DFT results

Crystal & Space group & Theory & Result & lab value \\
\hline
cubic ZnBa2TeO6 & Fm-3m, cubic & r²SCAN & theoretical band gap 1.55 eV & ZnBa2TeO6 (12-layer polytype, R-3m): band gap = 3.52 eV (powder, UV-visible absorption) \\
lepidocrocite (FeO2H) & Cmcm & r²SCAN+U+rVV10 & net magnetic moment 0.00 μB/atom & - \\
monoclinic Mg2Te3O8 & C2/c, monoclinic & HSE06 & theoretical least direct gap 4.86 eV & - \\
(210)-oriented orthorhombic NiVGe surface & Pnma, orthorhombic & r²SCAN & work function 4.75 eV & - \\